Simulation summary

At the r2SCAN level, FeSi (space group Pm-3m) shows a volume per atom of 10.2 Å³/atom.
According to LDA, elemental tin (space group Ia-3, No. 206) has a volume per atom of 29.9 Å³/atom. When Sn (I41/amd) is measured, the volume is 27.06 Å³/atom (298 K, diffraction).
According to PBEsol, TlNbC2 (space group P63mc) has a volume per atom of 16.2 Å³/atom.
According to PBEsol, ordered LiCl₀.₂₅I₀.₇₅ (space group Cm, No. 8) (under an applied pressure of 0.5 GPa) has a volume per atom of 28.1 Å³/atom.
At the PET-OMAD-S+D3(BJ) (machine-learned potential) level, Al₂NP (space group P3m1, No. 156) (under an applied pressure of 10 GPa) shows a volume per atom of 13.5 Å³/atom.
According to MACE-MPA-0 (machine-learned potential), sodium hydrogen fluoride (space group R-3m, No. 166) has a volume per atom of 12.7 Å³/atom. In experiments on NaHF2 (R-3m), the volume is 11.98 Å³/atom (diffraction).
At the PBEsol level, ordered Ge₀.₃₇₅Si₀.₆₂₅ (space group Cmm2, No. 35) (-1.6% strain applied along the [010] axis) shows a volume per atom of 20.9 Å³/atom.
According to LDA, rubidium aluminate (space group Fd-3m, No. 227) has a volume per atom of 15.9 Å³/atom. When RbAlO2 (Fd-3m) is measured, the volume is 15.47 Å³/atom (diffraction).
According to PBEsol, InAl3O6 (space group Cm) (-0.75% biaxial strain in the (100) plane) has a volume per atom of 10.5 Å³/atom.
According to PET-OMAD-S (machine-learned potential), CaCd₂P₂ (space group P-3m1, No. 164) has a volume per atom of 21.6 Å³/atom. As measured, it has a volume of 22.28 Å³/atom (diffraction).
At the optB88-vdW level, δ-hafnium(III) nitride shows a volume per atom of 11.5 Å³/atom. Experiment gives it a volume of 11.53 Å³/atom (diffraction).
At the PET-MAD-S 1.6 (machine-learned potential) level, Pb₃Ge₅ (space group C222, No. 21) shows a volume per atom of 24.1 Å³/atom.
According to PBEsol, Hf₂TiN₂O (space group I4/mmm, No. 139) (under an applied pressure of 8 GPa) has a volume per atom of 10.5 Å³/atom.
According to PBEsol, CGSe (space group I4₁/amd, No. 141) has a volume per atom of 17.8 Å³/atom. As measured, CuGaSe2 (I-42d) has a volume of 21.76 Å³/atom (293 K, diffraction).
At the PET-OMat-S+D3(BJ) (machine-learned potential) level, cubic strontium zirconium oxide (space group Pm-3m, No. 221) (under an applied pressure of 7.5 GPa) shows a volume per atom of 13.7 Å³/atom. Measurements on SrZrO3 (Pnma) at ambient pressure find a volume of 13.79 Å³/atom (diffraction).
According to PBE, YHg (space group Pm-3m) has a volume per atom of 25.9 Å³/atom. Measurements on it find a volume of 24.92 Å³/atom (diffraction).